[LDA] MoCu2Ni in P4/mmm: formation energy per atom = 0.39 eV per atom
[N12] Rb₆OTe₂ in Fm3̄m, cubic: lowest ω_opt(Γ) (< 0 if imaginary) = 22.39 1/cm, Δn (ne − no) = 0.000
[SevenNet-l3i5 (machine-learned potential)] Al2In2AsBi3 in Pmm2: S-wave velocity of the polycrystalline material = 1.368 km/s, elastic-constant Debye temperature TD = 141.1 K
[SCAN+rVV10] ZnP₂ in Pna2₁, orthorhombic: harmonic mean of the directional hole effective masses = 0.401 mₑ [measured: ZnP2 (P21/c): hole mass 4.27 m_e (along a, exciton reflectivity and transmission spectra)]
[r2SCAN] ZnTiN₂ in I4̄2d, tetragonal, under +1.12% shear between [001] and [100]: static dielectric constant κ = 14.5
[EAM (force field)] TiPtAl2 in Fm-3m: stiffness matrix element C11 = 75.47 GPa, stiffness matrix element C12 = 107.1 GPa, stiffness matrix element C44 = 47.59 GPa
[WC] TaW₂ReP₄ in C2, monoclinic (remark: doubtful: it includes the strain energy of another functional's geometry): formation energy per atom = -0.55 eV per atom
[SCAN0] Al2NP in R3m: computed energy band gap = 1.25 eV
[PBEsol] Zn₉Li in P4/mmm, tetragonal: lowest ω_opt(Γ) (< 0 if imaginary) = 24.15 1/cm
[PET-OMat-S (machine-learned potential)] Ti4GeSi in I422: stiffness matrix element C44 = 112.8 GPa, Poisson's ratio from the Hill-averaged bulk and shear moduli = 0.221, polycrystalline longitudinal sound velocity = 7.115 km/s, S-wave velocity of the polycrystalline material = 4.258 km/s, elastic-constant Debye temperature TD = 556.6 K
[r2SCAN] TaVPt6 in Cmmm, +0.8% biaxial strain in the (001) plane: unit-cell edge length a = 5.566 Å, b = 8.038 Å, c = 5.493 Å, ρ = 18.95 g/cm3, average nearest-neighbor distance = 2.736 Å, min. Pt–1NN distance = 2.725 Å
[HISS] WCoNiSi₃ in Pmm2, orthorhombic: mean density of states in a window of roughly ±0.4 eV centred on EF = 0.379 states/eV per atom
[PBEsol] MgLa₂SiO₆ in R3̄, rhombohedral: lowest ω_opt(Γ) (< 0 if imaginary) = 40.12 1/cm, one-third of the trace of the high-frequency dielectric tensor = 4.741, direction-averaged n(0) = 2.178, Δn (ne − no) = -0.022
[PET-OMat-S (machine-learned potential)] half-Heusler HfPtGe: GH = 57.34 GPa, Young's modulus (Voigt–Reuss–Hill average) = 152.5 GPa, stiffness matrix element C11 = 204.1 GPa, stiffness matrix element C12 = 121.9 GPa, stiffness matrix element C44 = 71.70 GPa, Poisson's ratio from the Hill-averaged bulk and shear moduli = 0.330
[PBEsol] GaSb₃As₄ in P3̄m1, trigonal, using the GaAl₃As₄ cell parameters: lowest ω_opt(Γ) (< 0 if imaginary) = 69.29 1/cm
[r2SCAN+D3(BJ)] TiIn in Pnma: mean atomic volume = 18.8 A^3/atom